{"compound": "PbAu2PSb", "space_group": "Amm2, #38", "method": "LDA", "remark": "doubtful: it includes the strain energy of another functional's geometry", "formation enthalpy [eV per atom]": 0.1}
{"compound": "SnSi4C5", "space_group": "R3m", "method": "MACE-MPA-0 (machine-learned potential)", "VRH shear modulus G [GPa]": 124.8, "VRH-averaged elastic modulus E [GPa]": 307.2, "elastic constant C11 [GPa]": 372.7, "elastic constant C12 [GPa]": 107.1, "elastic constant C13 [GPa]": 78.91, "elastic constant C33 [GPa]": 433.7}
{"compound": "Ta3WO8", "space_group": "Cmmm, #65", "method": "GGA-PBE", "calculated E_gap [eV]": 0.0}
{"compound": "MoTe2", "system": "atomically thin sheet, +1.5% in-plane uniaxial strain perpendicular to the shortest lattice vector", "method": "PET-OMAD-S (machine-learned potential)", "E_strained − E_unstrained [meV per atom]": 2.064, "2D uniaxial stress σ (positive in tension) [N/m]": 1.213}
{"compound": "AuAgSe", "space_group": "Cmme, #67", "method": "GGA-PBE", "remark": "without LO-TO splitting", "highest Γ-point phonon frequency [cm^-1]": 255}
{"compound": "NbBiSr2O6", "space_group": "P4/mmm, #123", "method": "HSE03", "calculated E_gap [eV]": 0.0}
{"compound": "zincblende AlAs", "space_group": "F-43m, #216", "method": "GFN1-xTB (tight binding)", "volume [Å3/atom]": 22, "experiment": "volume = 22.67 Å³/atom (diffraction)"}
{"compound": "Zr2AgNi", "space_group": "P4/mmm", "method": "EAM (force field)", "remark": "doubtful: it relaxed to a cell whose proportions differ from the given one's by over 8%", "incompressibility [GPa]": 118}
{"compound": "ZrSe2", "system": "sheet, +2.4% uniaxial strain along a shortest lattice vector, other dimensions held", "method": "GGA-PBEsol", "softest optical mode frequency at q = 0 (negative if unstable) [cm^-1]": 102.2}
{"compound": "NbTaO5", "space_group": "Pm, #6", "system": "uniaxial strain ∥ [001]: +2%, transverse dimensions constant", "method": "GGA-PBE", "remark": "doubtful", "effective mass of electrons [mₑ]": 0.70}
{"compound": "NbVO4", "space_group": "Cmmm, #65", "method": "revPBE", "N(E) within ~0.2 eV of EF [states/eV per atom]": 0.540, "DOS spin polarization near EF [%]": 82.94, "max. atomic spin moment ms [μ_B]": 1.492}
{"compound": "W3ReS4Se4", "space_group": "P3m1", "system": "+1% biaxial strain in the (0001) plane", "method": "GFN1-xTB (tight binding)", "N(E) within ~0.4 eV of EF [states/eV per atom]": 0.247}